First-principles data

In$_3$NAsSb (P3m1, No. 156), neutral In-site vacancy (next to 1 As and 3 Sb), 24-atom cell, from the pure elements by MACE-MPA-0 (machine-learned potential) → ΔE$_f$ 0.50 eV
Bh-ordered PtCo by DFT-PBEsol → C$_{12}$ 185.8 GPa, C$_{13}$ 163.8 GPa, C$_{33}$ 424.8 GPa, C$_{44}$ 89.13 GPa, largest atomic spin magnetic moment 1.893 μ_B, Poisson's ratio (Voigt–Reuss–Hill average) 0.314 [measured: PtCo (P4/mmm): ordered moment = 1.7 μB (powder, for Co, neutron diffraction)]
BaRh2 (Fd-3m), La substituting for Ba, 1 in 8 by DFT-PBEsol → ΔE$_{sub}$ -1.96 eV
Al$_2$PtLi (Fm$\bar{3}$m, No. 225), neutral Al-site vacancy, 32-atom cell by DFT-PBEsol → density of states N(E) averaged over approximately E$_F$ ± 0.4 eV 0.280 states/eV per atom
In$_2$S$_3$ (indium sulphide) (R$\bar{3}$c, No. 167) by PBE0@PBE → calculated E$_{gap}$ 1.75 eV [measured: In2S3 (I41/amd): band gap = 2.1 eV]
InPtLa(10$\bar{1}$0) (P$\bar{6}$2m, No. 189), 6.6 Å film by DFT-r2SCAN → mean distance to the closest neighbouring atom 2.875 Å, geometric slab thickness excluding atomic radii 5.165 Å, shortest interatomic contact 2.739 Å
FeSn2 (I4/mcm) by DFT (LDA) (remark: not the ground state) → net spin moment 0.44 μB/atom
bcc iron(001) (Im$\bar{3}$m, No. 229), 14.2 Å film by RPBE → electron work function 3.19 eV [measured: work function = 4.68 eV (bcc, single crystal, (001) face)]
AuCu3-type In$_3$Y(111), 7.9 Å film by DFT-PBEsol → surface energy per unit area 0.87 J m-2
ZnCaCs$_2$Br$_6$(110) (Fm$\bar{3}$m, No. 225), 15.7 Å film by DFT (LDA) (remark: doubtful: it includes the strain energy of another functional's geometry) → surface energy per unit area 0.41 J m-2
VGeSi(110) (F222, No. 22), 4.1 Å film by DFT-r2SCAN → density of states N(E) averaged over approximately E$_F$ ± 0.2 eV 0.601 states/eV per atom
In2PSb, (11-20) film, about 9 Å thick ({110} on the underlying cubic axes), with Bi for the outermost Sb by DFT-HSE06 → ionization energy 4.94 eV
MoW$_3$Si$_8$ (P2/m, No. 10), neutral W-site vacancy (site 2 of 2), 24-atom cell by DFT-PBE → density of states N(E) averaged over approximately E$_F$ ± 0.4 eV 0.110 states/eV per atom
HfTa2NbC4 (C2/m), neutral Hf-on-Ta antisite, 32-atom cell, from the pure elements by PET-OMAD-S (machine-learned potential) → ΔE$_f$ -0.76 eV
ordered Zr0.5Ti0.5PCl (Pm, no. 6), 2D sheet, 1 layer thick by r²SCAN+D3(BJ) → cleaving energy 0.33 J m-2
SrFeCO2 (P4/mmm), N substituting for C, 25% N by DFT-PBE → density of states N(E) averaged over approximately E$_F$ ± 0.4 eV 0.417 states/eV per atom, near-E$_F$ spin polarization -30.00 %, total spin magnetic moment of the cell 7.45 μ_B, largest atomic spin magnetic moment 2.138 μ_B
C (carbon) (R$\bar{3}$, No. 148), (10$\bar{1}$1) slab, 13.4 Å film, hydrogen-capped by r²SCAN+D3(BJ)-ATM → calculated E$_{gap}$ 3.27 eV [measured: bulk C (diamond, Fd-3m): band gap = 5.45 eV]
GeSnI$_4$, Sn-site Ag in a sheet, 16.7% Ag by DFT-PBE → calculated maximum bandgap in the neighbourhood of the Fermi energy 1.952 eV, calculated HOMO-LUMO gap 0.000 eV
InTe (I4/mcm), (101) surface, 5.4 Å film by DFT-PBE → ionization energy 4.62 eV
hexagonal lithium iodate(10$\bar{1}$0), 9.4 Å film by WC → electron affinity 2.96 eV
MnBa$_2$O$_3$ (C2/c, No. 15), neutral Ba-site vacancy (site 1 of 2), 24-atom cell by PBEsol+U (remark: not the ground state) → calculated maximum bandgap in the neighbourhood of the Fermi energy 0.527 eV, calculated HOMO-LUMO gap 0.527 eV
La$_2$O$_3$ (lanthanum(III) oxide) (P6/mmm, No. 191), under +2% of biaxial strain in the (0001) plane by DFT-r2SCAN → calculated maximum bandgap in the neighbourhood of the Fermi energy 1.948 eV, calculated HOMO-LUMO gap 1.948 eV [measured: unstrained La2O3 (P-3m1): band gap = 6.0 eV]
Al$_3$GaPSb$_2$As (Pm, No. 6) by DFT-r2SCAN → D$_{calc}$ 4.116 g cm⁻³, mean distance to the closest neighbouring atom 2.474 Å, lattice constant a 6.809 Å, b-axis lattice constant 4.134 Å, unit-cell parameter c 7.167 Å, β angle of the conventional unit cell 90.06 °
NiSi (nickel monosilicide) (Pmmn, No. 59), (100) slab, 8.9 Å film by PET-OMat-S (machine-learned potential) → surface energy per unit area 1.61 J m-2